Calculated properties

Be2Cd2HgSe5 (space group R3m) / PET-OMat-S+D3(BJ) (machine-learned potential) / mean atomic volume 23.7 Å³ per atom
MgCd2ZnSe4 (space group Pm) / GGA-PBEsol / mean atomic volume 26.1 Å³ per atom
Ge5S3Se2 (space group R-3m) / GGA-PBEsol / mean atomic volume 20.0 Å³ per atom
NaAg3Br3I (space group P4/mmm) / PET-OMAD-S (machine-learned potential) / mean atomic volume 24.6 Å³ per atom
GeSi7 (space group Pm) / GGA-PBEsol / mean atomic volume 20.3 Å³ per atom
Pd3Zn (space group P-6m2) / optB88-vdW / mean atomic volume 15.0 Å³ per atom
YRhNiIn (space group Imm2) / SG4 / mean atomic volume 17.2 Å³ per atom
TlSbTeO6 (space group P312), +1% biaxial strain in the (0001) plane / r²SCAN / mean atomic volume 16.9 Å³ per atom
InGaAl2Sb4 (space group P-4m2) / GGA-PBEsol / mean atomic volume 30.2 Å³ per atom
CaGe (space group Cmcm), +3% biaxial strain in the (001) plane / PBEsol+D3 / mean atomic volume 24.7 Å³ per atom
Pb2SnS3 (space group Imm2) / optB86b-vdW / mean atomic volume 25.7 Å³ per atom
RbO3Cl (space group R3m) / WC / mean atomic volume 16.8 Å³ per atom; vs experiment: volume = 17.51 Å³/atom (diffraction)
Hf2InN (space group P63/mmc) / AM05 / mean atomic volume 16.3 Å³ per atom
Ag2Ga3 (space group P-3m1) / r²SCAN / mean atomic volume 18.7 Å³ per atom
LaSc5O9 (space group Cm), -1.6% uniaxial strain along [010] / GGA-PBEsol / mean atomic volume 11.7 Å³ per atom
Y2ZrScP2 (space group Immm), +0.8% biaxial strain in the (001) plane / r2SCAN+D3(BJ) / mean atomic volume 20.7 Å³ per atom